Computed values

Task: estimate the DFT (PBEsol) result for a two-dimensional crystal of MoO3 (under an in-plane biaxial strain of +1.5%).
Answer: theoretical band gap Eg 1.86 eV

Q: What does DFT (LDA) give for MgGeSi2N4 [I-4]?
A: The theoretical band gap Eg is 0.00 eV.

Task: estimate the DFT (PBEsol) result for CuIn5Se8 [P-42m].
Answer: a 5.759 Å, lattice constant c 11.44 Å, density ρ 5.557 g cm⁻³ and average nearest-neighbor distance ⟨dNN⟩ 2.526 Å

Q: What does SevenNet-l3i5+D3(BJ) (machine-learned potential) give for LiBiCl4 [C2/m]?
A: The lowest zone-center optical phonon frequency (negative if imaginary) is 61.34 cm⁻¹.

Task: estimate the PET-OMat-S (machine-learned potential) result for SnZn3S4 [P4/mmm].
Answer: volume per atom 18.8 Å3/atom

Task: estimate the DFT (r2SCAN) result for Ca3Ga [Fm-3m] (under 4 GPa pressure).
Answer: volume per atom 26.7 Å3/atom

Q: What does DFT (PBEsol) give for InAl3AsBi3 [Cm] (at the lattice parameters of InAl3AsSb3)?
A: The theoretical band gap Eg is 0.00 eV.

Q: What does PBE+D3(BJ) give for MgSnO2 [P21/m] (under 9 GPa pressure)?
A: The a is 4.670 Å, the cell length b is 3.332 Å, the lattice constant c is 7.004 Å, the density ρ is 5.374 g cm⁻³, the average nearest-neighbor distance ⟨dNN⟩ is 2.003 Å and the average of the 4 shortest interatomic distances from the Mg site is 1.974 Å.

Q: What does DFT (PBEsol) give for LaBi2O4Cl [P4/mmm] (+0.75% shear, axes [110] and [001]) (remark: without LO-TO splitting)?
A: The highest phonon wavenumber at q = 0 (without LO–TO splitting) is 505 cm⁻¹.

Task: estimate the DFT (PBEsol) result for Ca3GeO [Imma].
Answer: volume per atom 20.5 Å3/atom
Experimentally, Ca3GeO (Pm-3m) has a volume of 21.14 Å³/atom (diffraction).

Task: estimate the DFT (PBEsol) result for PbLa2Cu2O6 [I4/mmm].
Answer: formation energy per atom -1.97 eV per atom

Q: What does rev-vdW-DF2 give for Nb2S3Se [P3m1]?
A: The DOS near EF (about ±0.2 eV) is 0.902 states/eV per atom.

Q: What does MACE-MPA-0 (machine-learned potential) give for Fe3Mn [Pm-3m]?
A: The bulk elastic modulus is 103 GPa.

Task: estimate the PET-OMAD-S (machine-learned potential) result for In3AsSb2 [Imm2].
Answer: lowest zone-center optical phonon frequency (negative if imaginary) 43.49 cm⁻¹

Q: What does DFT (PBEsol) give for Zn5S3Se2 [I-4m2]?
A: The CBM effective mass is 0.13 m_0.

Task: estimate the DFT (PBE) result for beta-CuCl.
Answer: a 3.830 Å, lattice constant c 6.340 Å, density ρ 4.081 g cm⁻³, average nearest-neighbor distance ⟨dNN⟩ 2.341 Å and shortest interatomic distance involving Cu 2.341 Å
Experimentally, it has a = 3.91, c = 6.42 Å (wurtzite, 298 K). Experimentally, CuCl (phase not stated) has a density of 4.14 g/cm³ (cubic crystals).

Task: estimate the PET-MAD-S 1.6+D3(BJ) (machine-learned potential) result for half-Heusler YPtBi (under uniaxial strain of +1% in the [111] direction) (remark: without LO-TO splitting).
Answer: highest phonon wavenumber at q = 0 (without LO–TO splitting) 162 cm⁻¹

Task: estimate the PBE+D3(BJ) result for InGa3Se2S2 [P3m1] (under uniaxial strain of +1% in the [11-20] direction).
Answer: theoretical band gap Eg 0.77 eV

Q: What does hybrid DFT (HSE06) give for NiVSbO6 [Cc] (on the lattice of NiVBiO6)?
A: The total magnetic moment per atom is 0.22 μB/atom.

Q: What does PBE+U give for SrCrBO4 [Ccc2]?
A: The formation energy per atom is -2.73 eV per atom.

Task: estimate the DFT (PBEsol) result for orthorhombic tridymite (SiO2) [C2221] (under uniaxial strain of +3% in the [010] direction).
Answer: strain energy 2.697 meV/atom and uniaxial tensile stress (negative in compression) 1.980 GPa

Task: estimate the hybrid DFT (HSE06) result for Sn2SrCaTi4O12 [I4/mmm].
Answer: theoretical lowest direct band-gap energy E_dir 2.553 eV

Q: What does optB88-vdW give for WMoS2Te2 [P3m1] (+4.5% shear strain between [1-100] and [11-20])?
A: The strain energy is 8.888 meV/atom and the shearing stress (τ) is 2.794 GPa.

Q: What does MACE-MPA-0 (machine-learned potential) give for Bi2O2Se [I4/mmm]?
A: The volume per atom is 19.1 Å3/atom.
In the lab, Bi2O2Se (I4/mmm) shows a volume of 18.49 Å³/atom (diffraction).